{"formula": "Ag4Br3Cl", "sg": "Pm-3m", "xc": "HSE06@PBE", "computed Eg [eV]": 1.88}
{"formula": "PtYSb", "sg": "F-43m", "xc": "r²SCAN", "remark": "doubtful", "computed Eg [eV]": 0.44, "measured": "band gap = 0.16 eV (high-temperature resistivity)"}
{"formula": "AlGa2P3", "sg": "I-4m2", "xc": "HSE06@PBE", "computed Eg [eV]": 2.27}
{"formula": "antifluorite Li2Se", "sg": "Fm-3m", "xc": "HSE06@PBE", "computed Eg [eV]": 3.79}